With SCC-DFTB+LJ (tight binding), we obtain for C30H18 (space group P2_1/c, monoclinic) (remark: doubtful) an orientationally averaged effective hole mass (harmonic average) of 7.939 m_e. With optB88-vdW, we obtain for indium gallium telluride (InGaTe3) (space group R3m, rhombohedral) a DOS near EF (about ±0.2 eV) of 0.344 states/eV per atom. With vdW-DF-cx, we obtain for ordered Sc0.625Ga0.375N (space group Cmm2, orthorhombic) (remark: doubtful: it includes the strain energy of another functional's geometry) a heat of formation of -1.59 eV per atom. Calculations on beryllium mercury sulfide (BeHg3S4) (space group P-43m, cubic) with PBEsol yield an orientationally averaged effective hole mass (harmonic average) of 0.865 m_e, a modulus of rigidity (Hill average) of 22.90 GPa, an E_Hill of 61.75 GPa, a single-crystal elastic constant C11 of 86.17 GPa and a single-crystal elastic constant C12 of 58.66 GPa. With PBEsol, we obtain for CoPt5 (space group C2/m) (at 16 GPa) a compression modulus of 353 GPa. With r²SCAN, we obtain for Au4Cu3Hg (space group I4/mmm) a heat of formation of 0.00 eV per atom. With LDA, we obtain for C18F12 (space group C2/c, monoclinic) an average volume per atom of 11.0 Å^3/atom. With PBEsol, we obtain for lead mercury selenide (Pb5HgSe6) (space group C2/m, monoclinic) (+1.5% isotropic strain within the (001) plane) an energy relative to the unstrained structure of 2.340 meV per atom and an avg. in-plane stress (+ = tension) of 0.916 GPa. With HLE17, we obtain for the Ba-Sn-In compound Ba2SnIn (space group Cm, monoclinic) (uniaxially strained by -4.5% along [100]) a DOS near EF (about ±0.2 eV) of 0.688 states/eV per atom and an avg. Fermi velocity vF of 3.283 10⁵ m/s. Calculations on C3H6O (space group P2_1/c, monoclinic) (pressurized to 6 GPa) with r2SCAN+D3(BJ) yield an a-axis lattice constant of 8.661 angstrom, a lattice parameter b of 3.604 angstrom, a cell parameter along the c axis of 8.229 angstrom, a crystallographic density Dx of 1.520 g cm⁻³, an average distance from each atom to its closest neighbor of 1.101 angstrom and a smallest first-neighbour distance of oxygen of 1.218 angstrom. Experimentally, C3H6O (P21/c) has a = 9.464, c = 8.939 Å (3 K, neutron powder diffraction, on the paper's own axes). With r²SCAN, we obtain for α-B (uniaxially strained by +1.6% along [11-20]) an average volume per atom of 7.3 Å^3/atom. Experimentally, unstrained B (R-3m) has a volume of 7.32 Å³/atom (diffraction). With r²SCAN, we obtain for the Ta-Li-Zn compound TaLi5Zn4 (space group P4/mmm, tetragonal) an average volume per atom of 15.2 Å^3/atom. Calculations on the Rh-Pt-Al-Ga compound RhPt2AlGa (space group Cmmm, orthorhombic) (-1.2% isotropic strain within the (100) plane) with r²SCAN yield a DOS near EF (about ±0.2 eV) of 0.236 states/eV per atom, an energy relative to the unstrained structure of 3.874 meV per atom and an avg. in-plane stress (+ = tension) of -3.284 GPa. Calculations on ZrBi3AgNa2S8 (space group C2/m, monoclinic) with WC (remark: doubtful: it includes the strain energy of another functional's geometry) yield a heat of formation of -0.86 eV per atom. With vdW-DF3-opt2, we obtain for Sc2VPO8 (space group I-4m2) (at 6 GPa) a CBM effective mass of 1.49 m_e. Calculations on gold germanide (AuGe4) (space group P3_121, trigonal) with r²SCAN yield a DOS near EF (about ±0.4 eV) of 0.426 states/eV per atom. With PET-OMAD-S (machine-learned potential), we obtain for the Sr-Ga compound SrGa2 (space group P6/mmm, hexagonal) a compression modulus of 40 GPa. Calculations on LiFeC2O6 (space group R-3) with HSE06 (remark: not the ground state) yield a calculated E_gap of 3.37 eV. With GW (G₀W₀@r2SCAN), we obtain for copper tin chloride (CuSnCl3) (space group Pm, monoclinic) a calculated E_gap of 2.92 eV. Calculations on the Rh-Mn-Ag compound RhMn3Ag2 (space group Amm2, orthorhombic) with PBEsol (remark: not the ground state) yield a DOS near EF (about ±0.2 eV) of 0.748 states/eV per atom, a spin polarisation near the Fermi level of -42.14 % and a maximum site-projected spin moment of 3.776 μB. Calculations on zirconium titanium platinum sulfide (Zr2TiPtS8) (space group P2/m, monoclinic) (uniaxially strained by +2.4% along [010]) with rev-vdW-DF2 yield an energy relative to the unstrained structure of 4.739 meV per atom and an axial stress under uniaxial loading (tensile positive) of 3.141 GPa. Calculations on GaIn4P4As (space group R3m, rhombohedral) (lattice parameters set to In4GaP4Sb values) with HSE06 yield a calculated smallest direct gap of 0.675 eV. With HSE06, we obtain for Nb3B2 (space group P4/mbm) a DOS near EF (about ±0.2 eV) of 0.218 states/eV per atom. With GFN1-xTB (tight binding), we obtain for zirconium sulfide (Zr2S) (space group P6_3/mmc, hexagonal) (pressurized to 5 GPa) an average volume per atom of 22.4 Å^3/atom. With LDA, we obtain for Ca2VO4 (space group I4/mmm) (remark: doubtful: it includes the strain energy of another functional's geometry) a heat of formation of -3.20 eV per atom. With TASK, we obtain for FePtCuNi2 (space group Pm) (Pm order with 47% unlike pairs) a DOS near EF (about ±0.4 eV) of 0.874 states/eV per atom, a spin polarisation near the Fermi level of -66.70 % and a maximum site-projected spin moment of 3.136 μB. With r²SCAN, we obtain for CuBSSe (space group Cc) (at 16 GPa) an average volume per atom of 13.8 Å^3/atom. Calculations on Ga6AsSb5 (space group C222, orthorhombic) with r²SCAN yield a heat of formation of -0.26 eV per atom. Calculations on calcium palladium oxide (CaPd4O8) (space group R-3m, rhombohedral) (+1.5% isotropic strain within the (0001) plane) with r²SCAN yield an energy relative to the unstrained structure of 4.849 meV per atom and an avg. in-plane stress (+ = tension) of 3.499 GPa. With MACE-MPA-0 (machine-learned potential), we obtain for hafnium zinc carbide (Hf4ZnC3) (space group P6_3/mmc, hexagonal) a heat of formation of -0.85 eV per atom. With HSE06, we obtain for beta-MgMoO4 (space group C2/m) a smallest first-neighbour distance of molybdenum of 1.725 angstrom and a maximum first-shell Mo–neighbour separation r_max of 1.836 angstrom. With r²SCAN, we obtain for Cd3Mg2SeSTe3 (space group C222_1, orthorhombic) an average volume per atom of 31.2 Å^3/atom.